Measurements on NaInO2 (CsCl2I type, R-3m) at ambient pressure find a = 3.235, c = 16.35 Å.
Q: What does PBE give for rhombohedral sodium indate (R3̄m, No. 166) (pressurized to 5 GPa)?
A: The length of lattice vector a is 3.238 Å, the cell parameter along the c axis is 16.21 Å, the volumetric mass density is 5.747 g/cm3, the mean nearest-neighbour distance is 2.260 Å, the smallest first-neighbour distance of sodium is 2.412 Å and the longest Na–X distance (X = first-shell neighbor) is 2.412 Å.

When unstrained SiC (2H wurtzite, P63mc) is measured, the density is 3.2 g/cm³ (single crystal, X-ray density, X-ray diffraction). When unstrained SiC (α, hexagonal, P63mc) is measured, a = 3.082, c = 5.039 Å.
Q: What does PBEsol give for wurtzite silicon carbide (-1% equibiaxial strain in (112̄0))?
A: The length of lattice vector a is 3.061 Å, the cell parameter along the c axis is 5.007 Å, the volumetric mass density is 3.256 g/cm3, the mean nearest-neighbour distance is 1.873 Å, the smallest first-neighbour distance of silicon is 1.873 Å and the longest Si–X distance (X = first-shell neighbor) is 1.885 Å.

Q: What does PBEsol give for Ti2Ta2Co5Ni (P4mm) (-2% uniaxial strain along [001])?
A: The length of lattice vector a is 3.036 Å, the cell parameter along the c axis is 13.71 Å, the volumetric mass density is 10.66 g/cm3, the mean nearest-neighbour distance is 2.522 Å, the smallest first-neighbour distance of nickel is 2.464 Å and the longest Ni–X distance (X = first-shell neighbor) is 2.522 Å.

Task: estimate the rev-vdW-DF2 result for rhombohedral GeSb₂SeTe₃ (R3m, No. 160).
Answer: length of lattice vector a 4.231 Å, cell parameter along the c axis 39.12 Å, volumetric mass density 6.391 g/cm3 and mean nearest-neighbour distance 2.947 Å

In the lab, unstrained ZnSiO3 (ilmenite, R-3) shows a density of 5.253 g/cm³ (X-ray density, powder X-ray diffraction).
Task: estimate the PBEsol result for ZnSiO3 (Ibam) (-2% biaxial strain in the (100) plane).
Answer: length of lattice vector a 9.332 Å, cell parameter along the b axis 10.70 Å, cell parameter along the c axis 5.387 Å, volumetric mass density 3.494 g/cm3, mean nearest-neighbour distance 1.690 Å and smallest first-neighbour distance of silicon 1.628 Å

Task: estimate the PBE+U result for trigonal AgF₆InMn (P321, No. 150).
Answer: length of lattice vector a 9.666 Å and cell parameter along the c axis 5.119 Å

Q: What does PBE give for rhombohedral BiNa₂O₆Sb (R3, No. 146) (-1% equibiaxial strain in (0001))?
A: The length of lattice vector a is 5.478 Å, the cell parameter along the c axis is 16.34 Å, the volumetric mass density is 5.545 g/cm3, the mean nearest-neighbour distance is 2.100 Å, the smallest first-neighbour distance of bismuth is 2.121 Å and the longest Bi–X distance (X = first-shell neighbor) is 2.160 Å.

As measured, B4Fe2Mo (Immm) has a = 2.987, b = 3.097, c = 12.75 Å (single crystal, 293 K, single-crystal X-ray diffraction, on the paper's own axes).
Task: estimate the PBEsol result for orthorhombic B₄Fe₂Mo (Immm, No. 71) (uniaxially strained by -0.5% along [010]).
Answer: length of lattice vector a 2.970 Å, cell parameter along the b axis 3.053 Å, cell parameter along the c axis 12.54 Å, volumetric mass density 7.328 g/cm3, mean nearest-neighbour distance 1.936 Å and smallest first-neighbour distance of boron 1.783 Å

Q: What does PBE+U give for K2FeGe2O6 (C2221)?
A: The length of lattice vector a is 6.637 Å, the cell parameter along the b axis is 10.27 Å and the cell parameter along the c axis is 10.85 Å.

Task: estimate the r2SCAN result for HgCdSeTe (Pmm2).
Answer: length of lattice vector a 4.513 Å, cell parameter along the b axis 4.517 Å, cell parameter along the c axis 6.333 Å, volumetric mass density 6.682 g/cm3 and mean nearest-neighbour distance 2.724 Å

Task: estimate the rev-vdW-DF2 result for orthorhombic AlB₃N₃P (Imm2, No. 44) (pressurized to 6 GPa).
Answer: length of lattice vector a 5.686 Å, cell parameter along the b axis 5.868 Å, cell parameter along the c axis 4.924 Å, volumetric mass density 2.677 g/cm3, mean nearest-neighbour distance 1.541 Å and smallest first-neighbour distance of nitrogen 1.438 Å

Task: estimate the PBEsol result for Ni6AuCu2Sn3 (P-3m1) (+1% biaxial strain in the (0001) plane).
Answer: length of lattice vector a 4.253 Å, cell parameter along the c axis 10.33 Å, volumetric mass density 10.60 g/cm3, mean nearest-neighbour distance 2.532 Å, smallest first-neighbour distance of tin 2.515 Å and longest Sn–X distance (X = first-shell neighbor) 3.031 Å

Task: estimate the PBEsol result for trigonal In₂N₃Sc (P3m1, No. 156).
Answer: length of lattice vector a 3.503 Å, cell parameter along the c axis 8.498 Å, volumetric mass density 5.822 g/cm3 and mean nearest-neighbour distance 2.122 Å

Q: What does rev-vdW-DF2 give for PbGeCl2I2 (R-3m)?
A: The length of lattice vector a is 4.238 Å, the cell parameter along the c axis is 38.53 Å, the volumetric mass density is 5.026 g/cm3 and the mean nearest-neighbour distance is 2.986 Å.

Q: What does PBEsol give for TaVS5 (Pm) (at 6 GPa)?
A: The length of lattice vector a is 4.522 Å, the cell parameter along the b axis is 3.702 Å, the cell parameter along the c axis is 7.319 Å, the volumetric mass density is 5.322 g/cm3, the mean nearest-neighbour distance is 2.286 Å and the smallest first-neighbour distance of sulfur is 2.233 Å.

Task: estimate the r2SCAN result for Cd4SeSTe2 (Pm) (-2.4% biaxial strain in the (001) plane).
Answer: length of lattice vector a 7.096 Å, cell parameter along the b axis 4.335 Å, cell parameter along the c axis 7.899 Å, volumetric mass density 5.577 g/cm3, mean nearest-neighbour distance 2.635 Å and smallest first-neighbour distance of sulfur 2.530 Å

Task: estimate the r2SCAN result for rhombohedral Ge₃Hf₃N₈ (R3̄m, No. 166).
Answer: length of lattice vector a 6.166 Å, cell parameter along the c axis 14.93 Å, volumetric mass density 8.770 g/cm3 and mean nearest-neighbour distance 1.974 Å

Experimentally, Ag2O2Pd (Immm) has a = 3.008 Å (X-ray powder diffraction, on the paper's own axes).
Task: estimate the PBEsol result for orthorhombic Ag₂O₂Pd (Immm, No. 71).
Answer: length of lattice vector a 2.985 Å, cell parameter along the b axis 4.499 Å, cell parameter along the c axis 9.935 Å, volumetric mass density 8.816 g/cm3, mean nearest-neighbour distance 2.126 Å and smallest first-neighbour distance of silver 2.250 Å

Q: What does PBEsol give for monoclinic C₃GeSi₄ (Cm, No. 8) (uniaxially strained by +1% along [001])?
A: The length of lattice vector a is 10.97 Å, the cell parameter along the b axis is 3.158 Å, the cell parameter along the c axis is 5.855 Å, the volumetric mass density is 3.668 g/cm3, the mean nearest-neighbour distance is 1.949 Å and the smallest first-neighbour distance of silicon is 1.868 Å.

When unstrained BN (zincblende, F-43m) is measured, the density is 3.45 g/cm³ (experimental, not X-ray). When unstrained BN (α, hexagonal, P-6m2) is measured, a = 2.504, c = 6.661 Å.
Q: What does rev-vdW-DF2 give for hexagonal boron nitride (P6̄m2, No. 187) (uniaxially strained by -1.5% along [112̄0])?
A: The length of lattice vector a is 2.508 Å, the cell parameter along the c axis is 6.474 Å, the volumetric mass density is 2.360 g/cm3, the mean nearest-neighbour distance is 1.437 Å, the smallest first-neighbour distance of boron is 1.437 Å and the longest B–X distance (X = first-shell neighbor) is 1.449 Å.

Q: What does r2SCAN give for monoclinic ordered Hg₀.₅Zn₀.₅S (Cm, No. 8) (+0.8% equibiaxial strain in (001))?
A: The length of lattice vector a is 13.37 Å, the cell parameter along the b axis is 3.996 Å, the cell parameter along the c axis is 11.30 Å, the volumetric mass density is 6.031 g/cm3, the mean nearest-neighbour distance is 2.393 Å and the smallest first-neighbour distance of mercury is 2.544 Å.

Q: What does PBE+U give for monoclinic GdNd₄Pb₁₅Ru₈ (Pm, No. 6)?
A: The length of lattice vector a is 7.578 Å, the cell parameter along the b axis is 4.567 Å, the cell parameter along the c axis is 19.32 Å and the ∠(a, c) of the conventional cell is 90.60 degrees.

Q: What does PBEsol give for tetragonal La₂MnSb₄ (P4̄m2, No. 115)?
A: The length of lattice vector a is 4.439 Å, the cell parameter along the c axis is 9.814 Å, the volumetric mass density is 7.040 g/cm3, the mean nearest-neighbour distance is 2.930 Å, the smallest first-neighbour distance of antimony is 2.572 Å and the longest Sb–X distance (X = first-shell neighbor) is 3.357 Å.

Task: estimate the PBE result for trigonal ordered Sn₀.₅Si₀.₅Pb₂ (P3m1, No. 156) (pressurized to 3 GPa).
Answer: length of lattice vector a 4.574 Å, cell parameter along the c axis 23.34 Å, volumetric mass density 7.664 g/cm3, mean nearest-neighbour distance 2.789 Å, smallest first-neighbour distance of tin 2.724 Å and longest Sn–X distance (X = first-shell neighbor) 2.928 Å